Compound	Space group	Case	experiment	Theory	Remark	Result
tetragonal CdSiP2	I-42d, no. 122	+0.75% biaxial strain in the (001) plane	-	MACE-MPA-0 (machine-learned potential)	-	energy relative to the unstrained cell 0.729 meV/atom; mean in-plane stress, positive in tension 0.703 GPa
tetragonal CoRhMo2	P4/mmm, no. 123	-	-	HSE06	-	density of states within about 0.2 eV of the Fermi level 0.391 states/eV per atom; mean Fermi velocity 8.607 10⁵ m/s
monoclinic C2H6Zn	P21/c, no. 14	at 4 GPa	-	r2SCAN+rVV10	doubtful	hole mass (harmonic mean over directions) 1.529 m_e
rhombohedral Al2B3N3As2	R3m, no. 160	on the lattice of Al2B3N3P2	-	vdW-DF2	-	computed band gap 0.00 eV
RhAl3	P63/mmc	-	-	PET-MAD-S 1.6 (machine-learned potential)	-	elastic constant C44 47.40 GPa; Poisson's ratio (Hill average) 0.311; longitudinal speed of sound in a polycrystal 6.411 km/s; transverse speed of sound in a polycrystal 3.359 km/s; elastic Debye temperature 451.4 K
hexagonal Bi2O3	P63mc, no. 186	-	Bi2O3 (β, tetragonal, P-421c): band gap 2.58 eV	HSE06	-	computed smallest direct gap 2.560 eV
tetragonal Pb3NiSr	I4mm, no. 107	-	-	PET-OMat-S (machine-learned potential)	-	shear modulus (Hill average) 11.44 GPa; Young's modulus (Hill average) 31.66 GPa; elastic constant C11 67.60 GPa; elastic constant C12 35.95 GPa; elastic constant C13 33.97 GPa; elastic constant C33 64.49 GPa
L21 Co2FeGe	-	-1% biaxial strain in the (110) plane	-	r²SCAN	-	largest spin moment on one atom 3.097 μB; energy relative to the unstrained cell 3.079 meV/atom; mean in-plane stress, positive in tension -4.282 GPa
μ-Co7Mo6	-	-	-	N12	-	density of states within about 0.4 eV of the Fermi level 1.236 states/eV per atom; spin polarisation near the Fermi level -4.76 %; largest spin moment on one atom 0.851 μB
tetragonal Ag2LaGeSb	P4/nmm, no. 129	-	-	PBEsol	-	density of states within about 0.2 eV of the Fermi level 0.155 states/eV per atom
Nb2CrMn3Ni6	C2/m	-	-	LDA	doubtful	density of states within about 0.4 eV of the Fermi level 0.719 states/eV per atom; spin polarisation near the Fermi level -41.61 %; largest spin moment on one atom 2.320 μB
BaLaNO	R3m	-2.4% biaxial strain in the (0001) plane	-	r²SCAN	-	hole mass (harmonic mean over directions) 1.050 m_e; energy relative to the unstrained cell 14.34 meV/atom; mean in-plane stress, positive in tension -4.742 GPa
Ti5NbCu6	Immm	-	-	vdW-DF-cx	-	density of states within about 0.4 eV of the Fermi level 1.012 states/eV per atom
cubic PdTa3	Pm-3n, no. 223	-	-	r²SCAN	-	density of states within about 0.2 eV of the Fermi level 0.993 states/eV per atom; shear modulus (Hill average) 96.41 GPa; Young's modulus (Hill average) 252.2 GPa; elastic constant C11 424.4 GPa; elastic constant C12 116.6 GPa; elastic constant C44 69.82 GPa
BaMoSe3	Pm-3m	-	-	r2SCAN-L	-	computed band gap 0.00 eV
trigonal Al3Cu4PtCo2	P3m1, no. 156	-	-	PBEsol	-	density of states within about 0.2 eV of the Fermi level 0.806 states/eV per atom; spin polarisation near the Fermi level -26.41 %; largest spin moment on one atom 0.982 μB
FeB-type HfSi	Pnma	-	formation enthalpy -34 kcal/mol, or -0.737 eV/atom (298 K, listed as formation energy)	RPA@r2SCAN	-	energy of formation -0.74 eV/atom
tetragonal AlKTe2	P42/m, no. 84	+1.5% biaxial strain in the (001) plane	-	MACE-MPA-0+D3(BJ) (machine-learned potential)	-	volume 46.4 Å³/atom
orthorhombic Co2MnB4	Immm, no. 71	spins parallel	-	HISS	-	net moment 0.58 μB/atom
Ni12AlP3	P4/mmm	+1.6% biaxial strain in the (100) plane, other dimensions held	-	HISS	-	density of states within about 0.4 eV of the Fermi level 0.369 states/eV per atom; energy relative to the unstrained cell 8.175 meV/atom; mean in-plane stress, positive in tension 7.604 GPa
NbRu5CoAl5	I-4m2	-	-	SevenNet-l3i5 (machine-learned potential)	-	lowest optical phonon at the zone centre (negative if imaginary) 91.78 cm⁻¹
monoclinic Hg2Cd2Se3S	Pm, no. 6	on the lattice of Mg2Hg2Se3S	-	r²SCAN	-	computed smallest direct gap 0.304 eV
CaBe2Ge2-type Co2UP2	-	-	-	PBEsol	doubtful	net moment 0.43 μB/atom
hexagonal Nb4B2SnSe	P-6m2, no. 187	-	-	r²SCAN	-	volume 15.8 Å³/atom
trigonal K5CsP2	P3m1, no. 156	-	-	HSE06	-	mean electron mass 0.19 m_e
orthorhombic BiAlSe	Cmc21, no. 36	-	-	PET-OMat-S (machine-learned potential)	without LO-TO splitting	top optical phonon 369 cm-1
C6H4Se4	P21/c	on the lattice of C6H4S4	-	HSE06+D3	-	computed band gap 1.77 eV
orthorhombic PdFeBaP2	F222, no. 22	on the lattice of BaFeNiP2	-	PBEsol+DMFT	-	largest lasting moment of a d shell in the paramagnet 0.705 μB; largest instantaneous moment of a d shell 1.869 μB; mass enhancement of the quasiparticles 1.501
orthorhombic ZrO2	Pca21, no. 29	-1.5% biaxial strain in the (010) plane	unstrained ZrO2 (monoclinic, P21/c): smallest direct gap 5.3 eV (electron energy loss spectroscopy)	HSE06	-	computed smallest direct gap 5.785 eV; hole mass (harmonic mean over directions) 1.820 m_e; energy relative to the unstrained cell 6.594 meV/atom; mean in-plane stress, positive in tension -6.321 GPa
Y5Mn3Sb8	R-3m	-	-	MACE-MPA-0 (machine-learned potential)	-	shear modulus (Hill average) 23.71 GPa; Young's modulus (Hill average) 60.42 GPa; elastic constant C11 77.82 GPa; elastic constant C12 24.87 GPa; elastic constant C13 33.70 GPa; elastic constant C33 61.76 GPa
cubic GaTi3C	Pm-3m, no. 221	-	-	r²SCAN	-	density of states within about 0.2 eV of the Fermi level 0.574 states/eV per atom
monoclinic TlNiSe	C2/m, no. 12	-	-	PBEsol	-	volume 21.0 Å³/atom